DFT results

In3AlP4 (space group P-43m) was studied in DFT-HSE06, where its computed electronic band gap equals 2.1 eV. In experiments on In3AlP4 (alloy, P63mc), the band gap is 2.05 eV (nanostructure, 300 K, cathodoluminescence).
Ge3SiTe4 (space group Pmn21) was studied in DFT-HSE06, where its computed electronic band gap equals 0.5 eV.
intermetallic MnFe6Al (space group Cmmm) was studied in DFT-r2SCAN, where its lowest E_f (antisite pair) equals -0.01 eV.
Mg8Co3Mn3O16 (magnesium cobalt manganese oxide) (space group C2/m) was studied in r2SCAN+U, where its max. atomic moment equals 4.20 μ_B, its saturation magnetization equals 0.31 T and its energy by which FM order is favored over the best competing order equals -10 meV per magnetic atom.
Li2ZnSnTe4 (space group I-4) was studied in r2SCAN+rVV10, where its formation energy per atom equals -0.6 eV/atom.
Within DFT-HSE06, RbCuZrS3 (rubidium copper zirconium sulfide) (space group Pnma) is found to have a computed electronic band gap of 1.4 eV. Experiment gives RbCuZrS3 (Cmcm) a band gap of 1.44 eV (diffuse reflectance).
TaAs2 (space group C2/m) was studied in DFT-r2SCAN, where its crystallographic density D_x equals 10.14 g/cm^3, its E_compound − E_competing phases equals -113 meV per atom, its atomization energy per atom equals 5.10 eV/atom and its density of states at the Fermi energy equals 0.07 per eV per atom. As measured, it has a density of 10.34 g/cm³ (NbAs2 type, X-ray density, X-ray diffraction).
C49O (space group R3m) was studied in DFT-HSE06, where its mean atomic volume equals 6 A^3/atom.
Within r2SCAN+rVV10, the (21-31) face of ZrNiGe (zirconium nickel germanide) (space group P-62m) (no spin) is found to have an E_surf of 2.2 J/m².
Mg4Se3S (space group Pm-3m) was studied in G0W0 with spin-orbit coupling, where its computed electronic band gap equals 3.6 eV.
Within DFT-r2SCAN, Ir2ReO6 (iridium rhenium oxide) (space group P42/mnm) is found to have a formation energy per atom of -1.2 eV/atom.
Within DFT-r2SCAN, CaYZn17 (space group R3m) is found to have a crystallographic density D_x of 6.94 g/cm^3, an E_compound − E_competing phases of 8 meV per atom, an atomization energy per atom of 1.89 eV/atom and a density of states at the Fermi energy of 0.23 per eV per atom.
Na2SiAs2 (space group Ibam) was studied in r2SCAN+rVV10, where its Wulff-shape surface energy Σγ_hkl A_hkl/ΣA_hkl equals 0.48 J/m², its fraction of the Wulff shape covered by the predominant {hkl} family equals 31 %, its degree of flatness of the equilibrium particle shape equals 1.12, its elongation of the equilibrium crystal shape equals 1.34, its ECS sphericity equals 0.92 and its 5 nm particle formation energy equals -0.375 eV/atom.
AlRhF6 (aluminum rhodium fluoride) (space group Imma) was studied in DFT-r2SCAN, where its crystallographic density D_x equals 3.27 g/cm^3, its E_compound − E_competing phases equals 42 meV per atom and its atomization energy per atom equals 4.59 eV/atom.
Within r2SCAN+rVV10, the (111) surface of Si2(CN2)N2 (space group Aea2) (remark: may be polar) is found to have an E_surf of 1.8 J/m².
CsLi17Nb18O36 (cesium lithium niobium oxide) (space group P-3m1) was studied in DFT-HSE06, where its computed minimum vertical gap between the valence and conduction bands equals 1.26 eV.
Within HSE06+D3, Sr11CdSn12O24 (strontium cadmium tin oxide) (space group Amm2) is found to have a computed band gap in the presence of spin-orbit coupling of 1.63 eV, a crystallographic density D_x of 5.08 g/cm^3 and an E_compound − E_competing phases of 251 meV per atom.
IO3ThY (space group P4/nmm) was studied in DFT-r2SCAN, where its bulk modulus K equals 44 GPa.
Within r2SCAN+rVV10, the (0001) face of Nb2PdS4 (niobium palladium sulfide) (space group R-3m) is found to have an E_surf of 0.2 J/m².
Within DFT-r2SCAN, La8MoO48Sb7Ti7W (space group P312) (remark: the magnetic order is undecided) is found to have a total magnetic moment per atom of 0.0 μB per atom.
Within DFT-r2SCAN, ZnTi28N35 (zinc titanium nitride) (space group I4/m) is found to have a mean atomic volume of 10 A^3/atom.
Within DFT-r2SCAN, Be2GeN4Si (space group I-4) is found to have a bulk modulus K of 223 GPa.
Within DFT-r2SCAN, LiCu5P2S8 (space group Pm) is found to have a formation energy per atom of -0.5 eV/atom.
Within r2SCAN+rVV10, Bi17GdSSe18Te17 (space group P1) is found to have a bulk modulus K of 28 GPa.
Within DFT-HSE06, CsLiUSe3 (cesium lithium uranium selenide) (space group Cmcm) is found to have a computed electronic band gap of 2.6 eV.
Within r2SCAN+rVV10, MgZnBe3Se3S2 (space group Cmc21) is found to have a crystallographic density D_x of 3.74 g/cm^3 and an atomization energy per atom of 4.01 eV/atom.
Within DFT-r2SCAN, Nb31C32 (niobium carbide) (space group Pm-3m) is found to have a crystallographic density D_x of 7.56 g/cm^3, an E_compound − E_competing phases of 60 meV per atom, an atomization energy per atom of 7.59 eV/atom and a density of states at the Fermi energy of 0.35 per eV per atom.
Within r2SCAN+rVV10, the (20-21) surface of GeS (space group P63mc) (remark: may be polar) is found to have an E_surf of 0.3 J/m².
Within DFT-r2SCAN, VW4C5 (vanadium tungsten carbide) (space group P63/mmc) is found to have a crystallographic density D_x of 13.92 g/cm^3, an E_compound − E_competing phases of 44 meV per atom, an atomization energy per atom of 7.68 eV/atom and a density of states at the Fermi energy of 0.23 per eV per atom.
Ba2MgH6 (space group Fm-3m) was studied in DFT-HSE06, where its computed electronic band gap equals 3.4 eV.
Within r2SCAN+rVV10, HgOS (space group P1) is found to have a shear modulus G of 10 GPa and a Young's modulus E of 27 GPa.
Within DFT-r2SCAN, Ti6N7 (titanium nitride) (space group R-3) is found to have a formation energy per atom of -1.8 eV/atom.